Calculations on Sr5N2SeS (space group Cm, monoclinic) with DFT-PBEsol yield a volume of 25.2 Å3/atom.

With DFT-r2SCAN, we obtain for Ba2AgCu (space group R3m) a volume of 39.0 Å3/atom.

With DFT-HSE06, we obtain for Au2CuAg5 (space group I4/mmm) a volume of 17.0 Å3/atom.

With DFT (LDA), we obtain for CuCdHgAlS4 (space group I-4, tetragonal) a volume of 20.6 Å3/atom.

With PET-OMat-S (machine-learned potential), we obtain for Ru3RhAl4 (space group Fmmm, orthorhombic) a volume of 13.5 Å3/atom.

With r²SCAN+D3(BJ), we obtain for Sc2ZrO (space group P63/mmc, hexagonal) a volume of 17.1 Å3/atom.

Calculations on Sc2TiO5 (space group Cmcm) with SevenNet-l3i5+D3(BJ) (machine-learned potential) yield a volume of 12.6 Å3/atom.

Calculations on Fe5Pd (space group P2/m, monoclinic) with EAM (force field) yield a volume of 12.1 Å3/atom.

Calculations on ScCuOS (space group P4/nmm, tetragonal) with DFT-r2SCAN yield a volume of 13.6 Å3/atom.

With DFT-PBEsol, we obtain for NbPd6Zn (space group P4/mmm, tetragonal) a volume of 14.6 Å3/atom.

With rev-vdW-DF2, we obtain for 1T-TiS2 a volume of 18.7 Å3/atom. In the lab, it shows a volume of 19.14 Å³/atom (diffraction).

With PET-OMat-S (machine-learned potential), we obtain for MnNiSe2 (space group P-3m1, trigonal) a volume of 17.0 Å3/atom.

With DFT-PBEsol, we obtain for β-ZrSi a volume of 17.2 Å3/atom. Measurements on it find a volume of 17.49 Å³/atom (diffraction).

Calculations on YGa (space group Cmcm, orthorhombic) with PET-OMAD-S (machine-learned potential) yield a volume of 23.1 Å3/atom. Measurements on it find a volume of 23.79 Å³/atom (diffraction).

Calculations on ordered Ta0.25Nb0.75B (space group Pm-3m, cubic) with DFT-HSE06 yield a volume of 12.0 Å3/atom.

With r²SCAN+SOC, we obtain for Rh2CuAl8 (space group C2/m) a volume of 14.9 Å3/atom.

Calculations on Hf2TiSnS8 (space group C2/m) with optB88-vdW yield a volume of 22.1 Å3/atom.

Calculations on Ca2Au3Zn6 (space group P-62m, hexagonal) with DFT-PBEsol yield a volume of 18.8 Å3/atom.

With DFT-PBEsol, we obtain for Ti9Zn3CN2 (space group P-3m1, trigonal) a volume of 13.6 Å3/atom.

Calculations on AgHg2GaSe4 (space group I-42m, tetragonal) with DFT-PBEsol yield a volume of 26.6 Å3/atom.

With DFT-HSE06, we obtain for Ag2CdGeSeTe3 (space group Cm, monoclinic) a volume of 30.9 Å3/atom.

With DFT-PBEsol, we obtain for Au2CdO4 (space group I41/a, tetragonal) a volume of 12.6 Å3/atom.

With rev-vdW-DF2, we obtain for Bi4STeSe4 (space group Cm, monoclinic) a volume of 29.6 Å3/atom.

Calculations on HfMoSi4 (space group P4/mmm, tetragonal) with DFT-r2SCAN yield a volume of 14.6 Å3/atom.